Simulation summary

Within GGA-PBEsol, Cs<sub>2</sub>InSb (space group P2<sub>1</sub>/m) (+1% axial strain along [010] at fixed cross-section) (remark: doubtful: the gap is so narrow that the bands may be inverted) is found to have an electron effective mass of 0.56 m0.

Mg<sub>2</sub>Al (space group Cmcm) was studied in OFR2, where its energy difference ΔE with respect to the C2/c phase equals 1.69 meV/atom.

As measured, NpP (Fm-3m) has an ordered moment of 2.2 μB (for Np). Within r2SCAN-L, NaCl-type NpP is found to have a near-Fermi-level density of states (DOS, window half-width ≈ 0.2 eV) of 1.397 states/eV per atom, a mean Fermi speed of 1.341 10⁵ m/s, a spin polarisation in the vicinity of the Fermi level of 80.09 % and a largest on-site spin moment of 3.630 μB.

GaPd6Te (space group P4/mmm) was studied in HSE, where its calculated electronic band gap equals 0.00 eV.

Co<sub>8</sub>Pd<sub>3</sub> (space group C2/m) was studied in GGA-PBEsol, where its magnetization M equals 1.34 μ_B/atom.

TiMoS<sub>4</sub> (space group P-6m2) (+2% equibiaxial strain in (0001)) was studied in LDA, where its average volume per atom equals 17.7 Å^3/atom.

1T'-TaTe2 (space group C2/m) (+3% biaxial strain in the (100) plane) was studied in MS-PBEl, where its near-Fermi-level density of states (DOS, window half-width ≈ 0.2 eV) equals 0.397 states/eV per atom.

MgPb4SSe4 (space group I4/m) (at 3 GPa) was studied in GGA-PBEsol, where its electron effective mass equals 0.19 m0.